{"formula": "ScZrF₆", "sg": "Fm3̄m, No. 225", "xc": "LDA", "formation energy [eV per atom]": -3.88}
{"formula": "Au₂Ga₂Se₃S", "sg": "Pm, No. 6", "xc": "DSH", "calculated minimum direct energy gap [eV]": 2.664}
{"formula": "Ca3BeN2O", "sg": "P4/mmm", "xc": "GGA-PBEsol", "harmonic mean of the directional hole effective masses [m_e]": 0.699, "Voigt–Reuss–Hill shear modulus [GPa]": 50.05, "Hill Young's modulus EH [GPa]": 128.4, "elastic modulus C11 [GPa]": 190.3, "elastic modulus C12 [GPa]": 45.14}
{"formula": "NaCl-type ZnS", "xc": "HSE", "maximum zone-centre vibrational frequency of the computational cell [1/cm]": 270.4}
{"formula": "Bi₂TlO₄F", "sg": "C2/m, No. 12", "case": "on the lattice of Bi2InO4F", "xc": "GGA-PBEsol", "remark": "without LO-TO splitting", "highest Γ-point phonon frequency [1/cm]": 489}
{"formula": "La₃P₂S", "sg": "Immm, No. 71", "xc": "r²SCAN", "min. optical phonon freq. at Γ (imag. as negative) [1/cm]": 103.9}
{"formula": "NiPt₂Au₉", "sg": "C2/m, No. 12", "case": "+3% biaxial strain in the (001) plane, other dimensions held", "xc": "EAM (force field)", "remark": "without LO-TO splitting", "highest Γ-point phonon frequency [1/cm]": 165}
{"formula": "LaLuO3", "sg": "Pnma", "case": "+2% biaxial strain in the (001) plane, other dimensions held", "xc": "r2SCAN-L", "calculated minimum direct energy gap [eV]": 4.304, "measured": "LaLuO3 (Pnma): optical gap = 5.6 eV (at an unstated temperature, on a single crystal)"}
{"formula": "RbHI2", "sg": "I4/mcm", "xc": "LDA", "mean electronic dielectric constant ε∞": 3.413, "orientationally averaged refractive index in the long-wavelength limit": 1.847, "optical anisotropy Δn (ne − no)": -0.267}
{"formula": "Zn₄HfSn₃O₁₂", "sg": "P1̄, No. 2", "xc": "GGA-PBEsol", "bulk modulus [GPa]": 186}
{"formula": "TiMo₂NbC₂", "sg": "Pm, No. 6", "xc": "MACE-MPA-0 (machine-learned potential)", "bulk modulus [GPa]": 242}
{"formula": "FrKI2", "sg": "R-3m", "case": "+1.5% biaxial strain in the (0001) plane", "xc": "PET-MAD-S 1.6 (machine-learned potential)", "volume [Å³/atom]": 54.5}